DFT results

Crystal; Symmetry; System; measured; Method; Volume [Å³ per atom]
Li3Ag; Fm-3m; -; -; PET-MAD-S 1.6 (machine-learned potential); 16.5
CuInAsCl; #24; +1% (100) biaxial strain; -; GGA-PBEsol; 24.3
Ta2W3MoN6; #38; +3% strain applied along the [010] axis; -; GGA-PBE; 10.7
SrCa2F6; #139; +1.5% strain applied along the [100] axis; -; GGA-PBEsol; 14.3
NbWO5; #107; pressurized to 6 GPa; -; GGA-PBE; 17.8
Mg3ZnO4; #166; -0.75% (10-10) biaxial strain; -; optB88-vdW; 9.7
alpha-WP2; -; pressurized to 3 GPa; WP2 (C2/m) at ambient pressure: volume 14.60 Å³/atom (diffraction); GGA-PBE; 14.6
W2Mo2S3Se5; #6; -2.4% (001) biaxial strain; -; PBE+D3(BJ); 18.2
TiBiRu2O6; #146; +2% (11-20) biaxial strain; -; GGA-PBEsol; 11.6
NiCoSi; #62; -; -; rVV10; 11.0
hexagonal La2O3; -; -; La2O3 (Ia-3): volume 18.62 Å³/atom (diffraction); r²SCAN; 16.4
Sc2In2AlN5; #160; -; -; GGA-PBEsol; 11.2
Sb3O7F; #65; +2% (010) biaxial strain; -; GGA-PBE; 12.9
Ni3Cu3InSn; Pmm2; -; -; PET-OMat-S (machine-learned potential); 15.4
HfZr2TiO8; #38; -; -; GGA-PBEsol; 10.7
LaCo2GeSi; #107; -0.75% (110) biaxial strain; -; GGA-PBE; 16.5
Zr3NbO8; #47; -; -; r²SCAN; 10.8
rutile RuO2; -; +1% strain applied along the [001] axis; unstrained RuO2 (P42/mnm): volume 10.45 Å³/atom (diffraction); PW91; 10.7
A15 Mo3Ga; -; -1.5% strain applied along the [001] axis; unstrained Mo3Ga (Pm-3n): volume 15.06 Å³/atom (65 K, diffraction); GGA-PBE; 15.2
In3Ga3B2N8; #156; -; -; GGA-PBE; 11.9
In2Ga3Al3N8; Pm; -; -; PET-OMAD-S (machine-learned potential); 12.0
HfIr3; #221; -; volume 15.13 Å³/atom (diffraction); MACE-MPA-0 (machine-learned potential); 15.7
Mg4Zn3O7; #166; -1.5% strain applied along the [1-100] axis; -; r²SCAN; 9.4
Ga3PAs2; #8; -; -; GFN1-xTB (tight binding); 23.5
CuAu-ordered CuInSe2; -; -; CuInSe2 (I-42d): volume 24.29 Å³/atom (diffraction); PBE+D3(BJ); 24.4
MoGaAs; I4mm; +1.6% biaxial strain in the (110) plane; -; PET-OMAD-S (machine-learned potential); 15.3
Sc2YGaN4; #47; -; -; PET-OMat-S (machine-learned potential); 12.0
Sr2WMoO6; Fm-3m; -; -; r²SCAN; 12.8
NaGa4; #139; -2.4% (001) biaxial strain; unstrained NaGa4 (I4/mmm): volume 19.96 Å³/atom (diffraction); r²SCAN; 18.8
HfZr3O8; Immm; -; -; r²SCAN; 12.8
GeSi4C5; #156; -; -; GGA-PBE; 10.8
In2GaAsSb2; #5; C2 site ordering, fraction of unlike pairs = 56%; -; GGA-PBEsol; 24.6